Computed values

r2SCAN meta-GGA predicts that Ba4SbNbS8 (C2/m) has a mean atomic volume of 27.9 Å3/atom.
DFT (PBE) predicts that PbCd2S3 (Cc) (Cc ordering) has a mean atomic volume of 29.3 Å3/atom.
AM05 predicts that ideal beta-cristobalite GeO2 has a mean atomic volume of 21.5 Å3/atom. In the lab, GeO2 (P42/mnm) shows a volume of 9.23 Å³/atom (diffraction).
DFT (PBE) gives CdZn3 (Pmm2) (-1.6% [010] uniaxial strain) a mean atomic volume of 17.2 Å3/atom.